{"formula": "CZn4", "sg": "Pm-3m", "xc": "vdW-DF2", "volume [Å³/atom]": 16.9}
{"formula": "SrAu2GeS2Se2", "sg": "C2", "xc": "DFT-r2SCAN", "volume [Å³/atom]": 26.1}
{"formula": "Ag2HgO4Si", "sg": "I-4", "xc": "MACE-MPA-0 (machine-learned potential)", "volume [Å³/atom]": 14.2}
{"formula": "triclinic CuO4W", "sg": "P-1", "case": "+1% strain applied along the [001] axis", "xc": "DFT-r2SCAN", "volume [Å³/atom]": 11.2, "lab value": "unstrained CuO4W (P-1): volume = 11.02 Å³/atom (diffraction)"}